Calculations on monoclinic ordered Sn0.5Ge0.25Si0.25 in P2_1/m, monoclinic with vdW-DF2 yield a calculated band gap of 0.00 eV.
Calculations on hexagonal GaZnBa(11-20) in P6_3/mmc, hexagonal (4.4 Å thick film) with r2SCAN+SOC yield a density of states within about 0.2 eV of the Fermi level of 1.178 states/eV per atom.
With DFT-PBEsol, we obtain for Si2GeSn in P-4m2 a lattice constant a of 4.073 Å and a lattice constant c of 5.792 Å.
Calculations on monoclinic ordered Sr0.2Ca0.8O in C2/m, monoclinic with DFT (LDA) yield a hole mass (harmonic mean over directions) of 0.807 m_e.
Calculations on Li substituting for Si (9-fold site) in Pt2Si in P31m (1 in 9) with DFT-HSE06 yield a substitution energy of 1.48 eV.
Calculations on a neutral Ni vacancy (site 2 of 3) in Fe4PtNi3 in P4/mmm (32-atom cell) with DFT-r2SCAN yield a mean outward shift of the defect site's first shell of neighbours of -0.008 Å and a largest shift of a host atom of 0.062 Å.
With DFT-HSE06, we obtain for orthorhombic ordered Hg0.5Zn0.5S(010) in Pmc2_1, orthorhombic (20.7 Å thick film) a calculated smallest direct gap of 1.829 eV.
Calculations on Se on the Zn site (SeZn) in wolframite-type MoZnO4 (substituted fraction x = 1/4) with DFT (LDA) (remark: doubtful: differences from other cells or methods may come from unequal k-meshes, smearings or other settings) yield a largest spin moment on one atom of 0.805 μB.
With MACE-MPA-0 (machine-learned potential), we obtain for α-TiO in C2/m a volume of 10.8 Å³/atom. As measured, it has a volume of 10.80 Å³/atom (diffraction).
With DFT-PBEsol, we obtain for rhombohedral AgCaF3(11-20) in R3c, rhombohedral (8.9 Å thick film) a surface energy of 0.46 J/m2.
Calculations on BaSrCu2O8 in P1 with LDA+U yield a mean electron mass of 2.32 m_e.
Calculations on cubic RuPu(110) in Pm-3m, cubic (11.7 Å thick film) with DFT-PBEsol (remark: doubtful) yield a surface energy of 1.39 J/m2.